Calculated properties

rock-salt HfN (Fm3̄m, cubic) | DFT-r2SCAN | average DOS within approximately ±0.2 eV of the Fermi level 0.299 states/eV per atom | Fermi velocity averaged over the Fermi surface 11.11 10⁵ m/s
wurtzite ZnS (P63mc), -0.5% biaxial strain in the (0001) plane | DFT-PBE | V/N 20.1 Å³/atom [measured: unstrained ZnS (P63mc): volume 19.81 Å³/atom (diffraction)]
hexagonal CoTiSn (P6₃/mmc, hexagonal), under biaxial strain of +0.5% in the (101̄0) plane | PET-OMAD-S (machine-learned potential) | V/N 15.1 Å³/atom [measured: unstrained CoTiSn (F-43m): volume 18.08 Å³/atom (diffraction)]
trigonal SnSi₅C₆ (P3m1, trigonal), at p = 15 GPa | GFN1-xTB (tight binding) | theoretical E_gap 1.79 eV
fluorite CdF₂ (Fm3̄m, cubic), in the CaF₂ lattice | rev-vdW-DF2 (remark: without LO-TO splitting) | maximum zone-center phonon frequency (no LO-TO splitting) 277 cm^-1 [measured: unstrained CdF2 (Fm-3m): highest zone-centre phonon 315 cm⁻¹ (300 K, Raman scattering)]
trigonal W₂Re₂S₃Se₅ (P3m1, trigonal) | PBE+D3(BJ) | average DOS within approximately ±0.4 eV of the Fermi level 0.432 states/eV per atom
trigonal PbSc₄Te₇ (P3̄m1, trigonal) | DFT-r2SCAN (remark: doubtful: it includes the strain energy of another functional's geometry) | formation energy from the elements -1.23 eV atom⁻¹
rhombohedral BaTiF₆ (R3̄, rhombohedral) | DFT-PBEsol (remark: doubtful: it includes the strain energy of another functional's geometry) | formation energy from the elements -3.65 eV atom⁻¹
SnSSe, two-dimensional structure, uniaxial Δa/a0 = -2.4%, with a the shortest lattice vector | DFT-PBEsol (remark: doubtful) | E_vac − E_VBM 6.07 eV
ottemannite Sn2S3 (Pnma), +3% biaxial strain in the (010) plane, other dimensions held | rVV10 | hole conductivity effective mass (directional harmonic mean) 0.856 m₀ | total energy per atom referenced to zero strain 7.430 meV/atom | mean in-plane stress (negative in compression) 1.429 GPa
monoclinic ordered Sn₀.₁₂₅Ge₀.₁₂₅Si₀.₇₅ (Cm, monoclinic), Cm configuration, 50% heteroatomic pairs | PET-OMat-S (machine-learned potential) | formation energy from the elements 0.08 eV atom⁻¹
Mg4CdS5 (R3m) | PBE+D3(BJ) | V/N 23.3 Å³/atom
HfSnO4 (Cmmm) | DFT-PBE | density 7.867 g/cm3 | mean nearest-neighbour (NN) spacing 2.094 Å | lattice parameter a 6.848 Å | length of lattice vector b 6.900 Å | c 3.227 Å | minimum distance from Sn to any other atom 2.099 Å
monoclinic ordered MoS₀.₂₅Se₁.₇₅ (Cm, monoclinic), at p = 1 GPa | PBE0@PBE | theoretical E_gap 1.73 eV
B4 MgO | PET-MAD-S 1.6 (machine-learned potential) | B0 115 GPa [measured: MgO (rocksalt, Fm-3m): bulk modulus 161.6 GPa (single crystal, ultrasonic resonance)]
orthorhombic Cu₂TaNbS₆ (Pmc2₁, orthorhombic), +1.6% strain applied along the [010] axis | DFT-PBE | total energy per atom referenced to zero strain 0.640 meV/atom | longitudinal stress in uniaxial tension (+) or compression (−) 0.683 GPa